Calculated properties

formula	space group	method	calculated band gap [eV]	experiment
Ag2BeGeSe4	I-4	r2SCAN	1.11	-
NaLuO2	R-3m	DD-r2SCANH with spin-orbit coupling	7.01	-
Ba3Sr2In2Se6	R-3m	HSEsol	1.02	-
monoclinic gadolinium orthoniobate	-	r2SCAN	4.14	optical gap = 4.93 eV (from a fit that allows for excitons, at an unstated temperature, by diffuse reflectance, on a powder)
InGaTeSe4	Cc	r2SCAN	1.46	-
SrLaYSe4	I212121	HSE06	2.50	-
HgSe4	P3121	HSE06	1.83	-
SrO2	P3121	HSE06	5.15	-
KCa2CuV2O8	P-1	HSE06	3.26	-
Cd2PI	I-42d	HSE06	1.99	-
CuAuSe3S	P21/m	HSE06	0.53	-
MgPtTeO6	P42nm	HSE06	2.42	-
potassium metagallate	Pbca	HSE06	4.95	-
Y3AlTe4Se2	Cmc21	r2SCAN+rVV10	1.24	-
hafnium oxysulfide	Pnma	HSE06	3.17	-
TlScO3	R3c	DD-r2SCANH with spin-orbit coupling	2.91	-